Simulation summary

Calculations on GaAl₂P₃ (I4̄m2) with DFT (PBE) yield a computed Eg (direct) of 1.837 eV.
Calculations on a two-dimensional (2D) nanosheet of Ag₂Ga₂SeSTe₂ (on the lattice of In2Ga2SeSTe2) with PBEsol+D3(BJ) (remark: doubtful: the gap is so narrow that the bands may be crossed or inverted) yield a computed Eg (direct) of 0.070 eV.
Calculations on Pb3ZrHf2O9 (P4/mmm) with vdW-DF yield a computed Eg (direct) of 2.629 eV.
Calculations on monoclinic hafnium oxide (-1% uniaxial strain along [010]) with DFT (PBE) yield a computed Eg (direct) of 4.204 eV. As measured, unstrained HfO2 (monoclinic, P21/c) has a smallest direct gap of 5.61 eV (powder, 300 K, diffuse reflectance).